compound & space group & case & functional & result & experimental value \\
\hline
Ra$_2$AsI & R-3m & -1% uniaxial deformation along [11-20] & HSE06 & computed direct band gap 1.922 eV & - \\
ordered Cd$_{0.25}$Zn$_{0.75}$Se & P-4m2 & - & B3LYP & computed direct band gap 2.281 eV & Cd0.25Zn0.75Se (alloy, F-43m): band gap 2.46 eV (film, 15 K, photoluminescence) \\
In3Al2P4Sb & Imm2 & - & HSE06 & computed direct band gap 1.310 eV; hole effective mass m$_h$* harmonically averaged over directions 0.351 mₑ & - \\
ordered Sc$_{0.5}$Ga$_{0.5}$N & Pmm2 & - & HISS & computed direct band gap 3.143 eV & - \\
Rb$_2$TeCl$_2$Br$_4$ & I4/m & - & vdW-DF-C09 & computed direct band gap 2.091 eV & - \\
Pb2CdSnTe4 & R-3m & - & SCAN & computed direct band gap 0.674 eV & - \\
Zn$_4$Mg$_3$S$_5$Se$_2$ & R3m & - & sX-LDA & computed direct band gap 2.580 eV & - \\
HfNI (hafnium nitride iodide) & P4/nmm & - & HSE06+D3(BJ) & computed direct band gap 3.294 eV & - \\